First-principles data

Within r²SCAN, Zr2Sc2Co3Ga (space group #99) (superlattice with 2/2 periodicity) is found to have a calculated band gap of 0.00 eV.

Within HSE, full-Heusler Fe2TiGe (space group #225) is found to have a calculated band gap of 1.78 eV.

Within vdW-DF-cx, Mg2Zn2SSe3 (space group Fmm2) (3 + 3 superlattice) is found to have a calculated band gap of 2.06 eV.

Within HSE, fluorite-type SnO2 (space group Fm-3m) is found to have a calculated band gap of 1.82 eV. As measured, SnO2 (P42/mnm) has a band gap of 3.6 eV (bulk).

A two-dimensional structure of HfBiTe was studied in HSE06+D3(BJ), where its calculated band gap equals 0.00 eV.

Within HSE, SrLiCuO2 (space group #115) (superlattice with 2/2 periodicity) is found to have a calculated band gap of 3.30 eV.

Within HSEsol, Sr2Pd2Ga (space group #43) is found to have a calculated band gap of 0.00 eV.

Within HISS, ZrTiSSe3 (space group #8) is found to have a calculated band gap of 0.80 eV.

A two-dimensional structure of Sb2SSe2 (parallel bilayer, Se-on-Se stacking) was studied in HSE06+D3, where its calculated band gap equals 0.84 eV.

Within r2SCAN+rVV10, a sheet of Mn2Ga2Se5 (two layers, parallel, Se over a deeper Se) is found to have a calculated band gap of 0.00 eV.

Cs2PdBiSb (space group #12) (superlattice with 2/2 periodicity) was studied in HSE, where its calculated band gap equals 1.18 eV.

2H-silver aluminate was studied in r²SCAN, where its calculated band gap equals 1.91 eV. Experiment gives AgAlO2 (Pna21) a band gap of 2.83 eV.